Compound & Space group & Theory & Bulk modulus [GPa] & experiment \\
\hline
Sr4Ag3In & Pmm2 & r2SCAN & 29 & - \\
Ag2CdSnSe3S & Cm & r2SCAN+rVV10 & 53 & - \\
Na24LaEr7Br48 & P-1 & r2SCAN+rVV10 & 21 & - \\
CaNb4O8 & Cm & r2SCAN+rVV10 & 183 & - \\
theta-tantalum mononitride & - & r2SCAN & 361 & bulk modulus 351 GPa (powder, in situ high-pressure X-ray diffraction) \\
defect chalcopyrite cadmium selenogallate & I-4 & r2SCAN+rVV10 & 41 & bulk modulus 41.5 GPa (experimental value quoted from Grzechnik et al.) \\
Sm16MoZn7Sb32 & I-42m & r2SCAN+rVV10 & 65 & - \\
Zr2CoGe2 & C2/m & r2SCAN & 147 & - \\